DFT results

Within HSE06, LaGaTeO6 (space group No. 149) is found to have a calculated band gap of 5.16 eV.
RbTlCdSe3 (space group No. 5) was studied in r2SCAN+rVV10, where its calculated band gap equals 1.15 eV.
TiO2 (space group No. 12) was studied in B3LYP, where its calculated band gap equals 4.51 eV. As measured, TiO2 (anatase, I41/amd) has a band gap of 3.18 eV.
beta-GaS (space group P63/mmc) (start: r²SCAN) was studied in GW (G0W0 from r2SCAN), where its calculated band gap equals 3.03 eV. Experiment gives GaS (P63/mmc) a band gap of 2.5 eV.
Within r²SCAN, AgBiS2 (space group R-3m) is found to have a calculated band gap of 0.78 eV. When AgBiS2 (alloy, Fm-3m) is measured, the band gap is 0.98 eV (295 K, UV-Vis-NIR absorption).
BaNb2O4 (space group No. 59) was studied in HSE06, where its calculated band gap equals 1.49 eV.
TaW12ReS28 (space group No. 6) was studied in HSE06+D3, where its calculated band gap equals 1.54 eV.
Within HSE06, La3Be2P4N11 (space group No. 100) is found to have a calculated band gap of 3.93 eV.
HfS3 (space group No. 11) was studied in HSE06, where its calculated band gap equals 1.97 eV. Experimentally, it has a band gap of 1.95 eV.
SbAs2Se6 (space group No. 15) was studied in r2SCAN+rVV10, where its calculated band gap equals 0.00 eV.
CuPt3BS5 (space group No. 17) was studied in HSE06, where its calculated band gap equals 1.53 eV.
Within DD-r2SCANH with spin-orbit coupling, Rb2TiMo3O12 (space group No. 5) is found to have a calculated band gap of 6.32 eV.
Within HSE06, NbSbO5 (space group No. 5) is found to have a calculated band gap of 4.26 eV.
Within PBE0, KrF2 (space group No. 139) is found to have a calculated band gap of 6.40 eV.
Within HSE06, La3Ga2AlCr2O12 (space group No. 142) is found to have a calculated band gap of 4.50 eV.
Mo8O15N (space group No. 2) was studied in r²SCAN, where its calculated band gap equals 0.00 eV.
Within HSE06, GaCCl6F (space group No. 2) is found to have a calculated band gap of 5.94 eV.
Cu2S (space group Pn-3m) was studied in DD-r2SCANH with spin-orbit coupling, where its calculated band gap equals 2.56 eV. Experimentally, Cu2S (chalcocite, P21/c) has a band gap of 1.2 eV (direct).
Within HSE06, Cs7CuPb8 (space group No. 205) is found to have a calculated band gap of 0.93 eV.
Within r2SCAN+U, Fe2O3 (space group No. 141) is found to have a calculated band gap of 2.22 eV. Measurements on Fe2O3 (hematite, R-3c) find a band gap of 2.2 eV (direct).
HoOCl (space group P4/nmm) was studied in HSE06 (remark: 4f levels left out), where its calculated band gap equals 6.61 eV.
Ge11S14 (space group Amm2) was studied in HSE06, where its calculated band gap equals 1.63 eV.
Within r2SCANh, BaTiOF4 (space group No. 5) is found to have a calculated band gap of 5.57 eV.
Within HSE06 with spin-orbit coupling, SnSi (space group P63mc) is found to have a calculated band gap of 0.63 eV.